Computed values

* trigonal MoSeS [P-3m1]: GW (G0W0 from PBE) theoretical energy band gap 1.03 eV [experiment: MoSeS (P3m1): optical gap 1.68 eV (film, 1 layer, photoluminescence)]
* monoclinic ordered Sn0.75Ge0.25O [Cm], at 6 GPa: HSE06@PBE theoretical minimum vertical band gap 2.140 eV